First-principles data

SnGe2C2 (Imm2) was studied in GGA-PBEsol (remark: without LO-TO splitting), where its maximum zone-center phonon frequency (no LO-TO splitting) equals 746 cm-1.

YScV2O8 (I-4) was studied in GGA-PBEsol, where its polycrystalline transverse sound velocity equals 3.475 km s⁻¹ and its elastic-constant Debye temperature TD equals 523.1 K.

Within PET-MAD-S 1.6 (machine-learned potential), Ba2N2F (C2/c) is found to have a lowest zone-center optical phonon frequency (negative if imaginary) of 65.47 cm-1.

In experiments on MgGeO3 (Pbca), the optical gap is 5.68 eV (polycrystal, 295 K, diffuse reflectance). Within r²SCAN, ilmenite-type MgGeO3 is found to have a calculated energy gap of 4.79 eV.

ScZr2HgN (P4/mmm) was studied in SG4, where its density of states within about 0.2 eV of the Fermi energy equals 0.566 states/eV per atom, its G_VRH equals 86.28 GPa, its aggregate Young's modulus Y (VRH) equals 216.6 GPa, its elastic stiffness coefficient c11 equals 296.6 GPa, its elastic stiffness coefficient c12 equals 91.33 GPa and its elastic stiffness coefficient c13 equals 75.73 GPa.

Within PBEsol+DMFT, W2MoS5Se (Cm) is found to have a largest lasting magnetic moment of any d shell in the paramagnetic regime of 0.052 μ_B and a largest equal-time local magnetic moment of any d shell of 1.728 μ_B.

Mg2HgBe2S5 (I-4m2) (at 1.5 GPa) was studied in GGA-PBEsol, where its lowest zone-center optical phonon frequency (negative if imaginary) equals 37.12 cm-1, its orientationally averaged electronic relative permittivity εr,∞ equals 5.529, its polarization-averaged long-wavelength refractive index equals 2.351 and its Δn (ne − no) equals -0.024.

LaYPdGa (Amm2) was studied in r²SCAN, where its ΔEf equals -0.75 eV/atom.

CaB2SiO6 (R-3) (+2% (11-20) biaxial strain, out-of-plane dimension fixed) was studied in r²SCAN, where its calculated energy gap equals 6.62 eV.

HfZrGe2O8 (I-4m2) ((100)-plane biaxial strain: -0.8%) was studied in HSE, where its calculated energy gap equals 6.42 eV.

Within GGA-PBEsol, Ca2CdTeO6 (R3) is found to have a volume per atom of 13.2 Å³ per atom.

Within DFT-LDA, K2HgTe (Fm-3m) is found to have a volume per atom of 31.3 Å³ per atom.